DFT results

Within r²SCAN+rVV10, Tl5ScO4 (C2/c) is found to have a decomposition energy (negative if stable) of 58 meV/atom.

Within GGA-PBE, Gd2MnCl (P3m1) is found to have a net magnetization of 1.93 μB/atom.

Within r²SCAN, Ti3NiB3 (Cmcm) is found to have a crystallographic density D_x of 5.30 g/cm³, a decomposition energy (negative if stable) of 40 meV/atom, a cohesive energy per atom of 6.14 eV atom⁻¹ and a density of states at the Fermi level of 0.49 per eV per atom.

MnRh2TeSe3 (Imm2) was studied in r²SCAN+rVV10, where its net magnetization equals 0.00 μB/atom.

Within r²SCAN, RbLi3SiO4 (P-1) is found to have a crystallographic density D_x of 3.08 g/cm³, a decomposition energy (negative if stable) of 48 meV/atom and a cohesive energy per atom of 4.82 eV atom⁻¹.

Within r²SCAN+U+rVV10, FeCl2 (C2/m) is found to have a net magnetization of 0.00 μB/atom. In experiments on FeCl2 (R-3m), the saturation moment per atom is 1.467 μB (single crystal, in a saturating field, 4.2 K, saturation magnetisation above the metamagnetic transition).

CaGeN2 (I-4m2) was studied in a learned potential, on a structure that the potential relaxed and DFT didn't, where its mean atomic volume of the structure optimised with a machine-learned potential and not with DFT equals 11.89 Å³/atom, its MLIP formation energy (MLIP-relaxed structure, no DFT relaxation) equals -0.535 eV atom⁻¹ and its MLIP energy above competing phases (MLIP-relaxed structure, no DFT relaxation) equals 228 meV/atom.

Within GGA-PBE, Mg4Bi3 (P6_3/mmc) is found to have a crystallographic density D_x of 5.97 g/cm³, a decomposition energy (negative if stable) of 55 meV/atom, a cohesive energy per atom of 2.10 eV atom⁻¹ and a density of states at the Fermi level of 0.56 per eV per atom.